Computed values

DFT (PBEsol) gives copper indium diselenide (CuInSe2) (P-4m2) (+1.5% (001) biaxial strain) an average volume per atom of 24 Å^3/atom. When unstrained CuInSe2 (I-42d) is measured, the volume is 24.24 Å³/atom (diffraction).

BEEF-vdW predicts that Au1 Cu2 In1 Sn2 (P-4m2) has a heat of formation of 0.0 eV per atom.

r2SCANh gives Hg2Zn3Se4Te (R3m) (at 6 GPa) a calculated direct band gap of 0.802 eV.

SevenNet-0 (machine-learned potential) gives Hf1 Mo1 Zn4 (F-43m) (remark: without LO-TO splitting) a highest-frequency Γ mode without LO–TO splitting of 328 cm-1.

DFT (PBEsol) gives N2 Nb3 (R-3c) (remark: without LO-TO splitting) a highest-frequency Γ mode without LO–TO splitting of 605 cm-1.

r2SCAN meta-GGA predicts that LaPt4Pd (F-43m) has a room-temperature resistivity of 27 uOhm cm.

DFT-LDA predicts that Cu1 Hf1 Ni1 Rh1 (Pmmm) (-1.6% (001) biaxial strain) has a density of electronic states g(E) within roughly 0.2 eV on either side of the Fermi level of 0.235 states/eV per atom, an average v_F of 3.283 10⁵ m/s, a strain-induced change in total energy of 7.072 meV atom⁻¹ and a mean biaxial stress (tension positive) of -5.529 GPa.

DFT (PBEsol) predicts that As7 N1 Si4 (R3) has a calculated bandgap of 0.0 eV.

DD-RSH-CAM gives Al1 O6 Sc1 W1 (P-31c) a calculated bandgap of 5.0 eV.

PET-OMat-S (machine-learned potential) gives Mg3Zn4Te7 (R3m) (remark: without LO-TO splitting) a highest-frequency Γ mode without LO–TO splitting of 280 cm-1.

HSE12s+SOC predicts that Ti4Ru3Ag (Pmmm) has a density of electronic states g(E) within roughly 0.2 eV on either side of the Fermi level of 0.530 states/eV per atom.

GAM predicts that Br1 Cl2 F4 I1 K4 (Amm2) (-4.5% (001) biaxial strain) has a mean electronic dielectric constant ε_∞ of 2.553 and an isotropically averaged refractive index n(λ → ∞) of 1.598.